vdW-DF-cx predicts that PtSbTe (Pmn2₁, no. 31) has a density of states within about 0.2 eV of the Fermi level of 0.514 states/eV per atom.

DFT (r2SCAN) predicts that MgZrRuRh (F4̄3m, no. 216) has an electron-phonon coupling constant λ of 0.268 and an electrons' mean free path at 300 K of 10.34 nm.

rev-vdW-DF2 predicts that Ba4As2HBr (R-3m) has a volume of 34.9 Å³ per atom.

DFT (PBEsol) predicts that LiLa₂CuO₂S₂ (P4̄m2, no. 115) (ε_biax = -1.6% in the (100) plane) has a static permittivity of 18.0.

hybrid DFT (HSE06) gives BaHfV₂O₈ (P3̄m1, no. 164) a calculated band gap of 4.57 eV.

DFT (r2SCAN) gives LaAuSb2 (P4/nmm) a volume of 26.5 Å³ per atom. When it is measured, the volume is 25.66 Å³/atom (diffraction).

DFT (PBEsol) gives K5BrI4 (I4/mmm) an energy of formation of -1.67 eV per atom.

mBEEF gives NbPdGe (P6₃/mmc, no. 194) a calculated band gap of 0.00 eV.

PET-OMat-S (machine-learned potential) predicts that TaNiGe (P6̄2m, no. 189) has an energy of formation of -0.34 eV per atom.

HISS predicts that SrAg₅ (P6/mmm, no. 191) (cell parameters taken from SrMg₅) has a calculated band gap of 0.00 eV.

DFT (r2SCAN) gives ZnIn₂GeN₄ (I4̄2m, no. 121) a volume of 13.4 Å³ per atom.

WC gives Ni6Ge2Si (P-62m) a density of states within about 0.2 eV of the Fermi level of 0.316 states/eV per atom.

DFT (PBEsol) gives V₄C₃ (C2/m, no. 12) an energy of formation of -0.55 eV per atom.

MACE-MPA-0 (machine-learned potential) predicts that HfCrSi2C4 (P3m1) has an energy of formation of 0.06 eV per atom.

r²SCAN+D3(BJ)-ATM gives Ca₃Hg₂P₄ (C2/m, no. 12) a volume of 21.9 Å³ per atom.

DFT (r2SCAN) predicts that Hf₄PtPd (P4/mmm, no. 123) (uniaxial strain ∥ [001]: +2.4%) (remark: without LO-TO splitting) has a top optical phonon of 174 cm⁻¹.

hybrid DFT (HSE06) predicts that Zr3Sc3Ru2Au4 (I4/mmm) (remark: without LO-TO splitting) has a top optical phonon of 277 cm⁻¹.

SevenNet-l3i5+D3(BJ) (machine-learned potential) gives Ga₄CO₄ (I4̄, no. 82) an elastic constant C44 of 66.77 GPa, a Poisson's ratio (Hill average) of 0.320, a longitudinal speed of sound in a polycrystal of 5.656 km/s, a transverse speed of sound in a polycrystal of 2.908 km/s and an elastic Debye temperature of 410.6 K.

PBEsol+U predicts that SrNiO3 (P63mc) has an elastic constant C11 of 178.1 GPa, an elastic constant C12 of 54.93 GPa, an elastic constant C13 of 21.19 GPa, an elastic constant C33 of 201.2 GPa and an elastic constant C44 of -0.47 GPa.

MACE-MPA-0 (machine-learned potential) gives Pb₆SiO₈ (F4̄3m, no. 216) a shear modulus (Hill average) of 16.99 GPa, a Young's modulus (Hill average) of 43.39 GPa, an elastic constant C11 of 48.46 GPa, an elastic constant C12 of 24.49 GPa, an elastic constant C44 of 21.46 GPa and a Poisson's ratio (Hill average) of 0.277.

PET-OMat-S (machine-learned potential) predicts that ScSeH (P6̄m2, no. 187) has a bulk modulus of 81 GPa.

DFT (PBEsol) gives CsTl2NbTe4 (I-42m) a volume of 37.8 Å³ per atom.

HSE06+D3(BJ) predicts that YScS₃ (C2/m, no. 12) has an energy of formation of -2.33 eV per atom.

DFT (r2SCAN) predicts that Cd3HgTe4 (R3m) (+0.75% uniaxial strain along [1-100]) (remark: without LO-TO splitting) has a top optical phonon of 153 cm⁻¹.